1. In2SSeTe (P21/m), lattice fixed to that of Sb2SSeTe: GW (G0W0 from r2SCAN) calculated band gap 0.98 eV
2. Bi4Se4I3Br (Cm): rVV10 calculated band gap 1.02 eV
3. Cd3ZnSTe3 (R3m), +3% isotropic strain within the (11-20) plane: sX-LDA calculated band gap 0.49 eV
4. orthorhombic lanthanum yttrium oxide (Pnma), at p = 6 GPa: rev-vdW-DF2 calculated band gap 4.44 eV
5. Ru2InSn (P4/mmm): HSE06 calculated band gap 0.00 eV
6. Ba2CuNiGe6 (Amm2): LDA calculated band gap 0.00 eV
7. Cu2MgGeS2Te2 (Fmm2), lattice fixed to that of Cu2CdGeS2Te2: GW (G0W0 from HSE06) calculated band gap 1.12 eV
8. chalcopyrite AgAlSe2 (I-42d): r2SCANh+SOC calculated band gap 2.38 eV [measured: band gap 2.7 eV (powder, diffuse reflectance)]
9. Cd6Te5Se (Cm): HSE06 calculated band gap 1.35 eV
10. Mo10AlSn (C2/m): r²SCAN calculated band gap 0.00 eV
11. Ba2CN2BrI (Cm): HSE06 calculated band gap 4.91 eV
12. hafnium nitride bromide (Pmmn): HSE06+D3(BJ) calculated band gap 3.23 eV
13. FrK4Br5 (Immm), +1.2% uniaxial strain along [010]: HSEsol calculated band gap 5.10 eV
14. boron triiodide (P63/m): r2SCAN+D3(BJ) calculated band gap 2.95 eV
15. AlNbO4 (F-43m), at 4 GPa: HSE06 calculated band gap 6.63 eV
16. CaClBr (P21/m): PBEsol calculated band gap 4.93 eV
17. Sr2ZnO2Br2 (C2/m): HSE06 calculated band gap 5.09 eV
18. K5H4Cl (Immm): DD-PBE0 calculated band gap 6.49 eV
19. GaAl2N3 (Immm), -2.4% [010] uniaxial strain: rMGGAC calculated band gap 4.41 eV [measured: GaAl2N3 (alloy, P63mc): band gap 4.87 eV (film, optical transmittance and reflectance)]
20. Co4HfNbSi4 (Cmmm), +0.8% [100] uniaxial strain: HSE12s calculated band gap 0.00 eV
21. ordered Sn0.125Ge0.625Si0.25 (P3m1): GFN1-xTB (tight binding) calculated band gap 0.00 eV
22. YMoSn (P4/nmm): HSE06 calculated band gap 0.00 eV
23. Cd2SiS4 (I-42m), +3% uniaxial strain along [100]: r2SCANh calculated band gap 3.13 eV
24. InB2P2Sb (P3m1): revTPSS calculated band gap 0.00 eV